{"compound": "tetragonal chromium boride Cr2B", "space_group": "I4/mcm, No. 140", "system": "+1% biaxial strain in the (001) plane", "method": "r2SCAN meta-GGA", "volume [Å³ per atom]": 9.3, "experimental value": "unstrained Cr2B (I4/mcm): volume 9.67 Å³/atom (diffraction)"}
{"compound": "Ni", "space_group": "Fm-3m", "system": "-1.5% uniaxial strain along [111]", "method": "vdW-DF-cx", "volume [Å³ per atom]": 10.4, "experimental value": "unstrained Ni (Fm-3m): volume 10.94 Å³/atom (293 K, diffraction)"}
{"compound": "Y2CuAl", "space_group": "P4/mmm", "method": "DFT-LDA", "formation energy from the elements [eV/atom]": -0.34}
{"compound": "rhombohedral WRu4NiAl2 intermetallic", "space_group": "R-3m, No. 166", "system": "+2.4% biaxial strain in the (10-10) plane, other dimensions held", "method": "PBEsol+DMFT", "largest paramagnetic-state d-shell local moment at long times [μB]": 0.260, "largest instantaneous d-shell moment m_inst [μB]": 1.484, "quasiparticle mass enhancement": 1.387}
{"compound": "hexagonal calcium gold antimonide CaAuSb", "space_group": "P63mc, No. 186", "system": "+1.6% biaxial strain in the (10-10) plane", "method": "r2SCAN meta-GGA", "length of lattice vector c [angstrom]": 8.228, "density [g/cm³]": 7.696, "mean nearest-neighbour distance [angstrom]": 2.877, "minimum first-shell coordination distance d_min of Au [angstrom]": 2.712, "maximum distance from Au to its first-shell neighbors [angstrom]": 3.476, "strain along the (10-10) plane normal [%]": -1.048}
{"compound": "orthorhombic Cu2InBSe4", "space_group": "Fmm2, No. 42", "method": "HSE06 hybrid DFT", "calculated Eg [eV]": 0.85}
{"compound": "HfTi5C4", "space_group": "P3m1", "system": "at 16 GPa", "method": "GFN1-xTB (tight binding)", "volume [Å³ per atom]": 11.7}
{"compound": "Ag3In2", "space_group": "P-3m1", "method": "MS0", "density of states within about 0.2 eV of the Fermi energy [states/eV per atom]": 0.252}
{"compound": "Mg2ZrGeN4", "space_group": "P2/m", "system": "on the lattice of Mg2ZrSnN4", "method": "r2SCAN meta-GGA", "mean nearest-neighbour distance [angstrom]": 2.192, "average distance from the Ge site to its 6 nearest neighbors [angstrom]": 2.165}
{"compound": "Mn5Ni", "space_group": "P4/mmm", "method": "DFT (PBEsol)", "remark": "doubtful", "volume [Å³ per atom]": 10.4}
{"compound": "trigonal NiAg2Al3 intermetallic", "space_group": "P3m1, No. 156", "method": "MACE-MPA-0 (machine-learned potential)", "formation energy from the elements [eV/atom]": -0.07}
{"compound": "hexagonal ScTaPt4Ga2 intermetallic", "space_group": "P-6m2, No. 187", "method": "MACE-MPA-0 (machine-learned potential)", "K0 [GPa]": 179}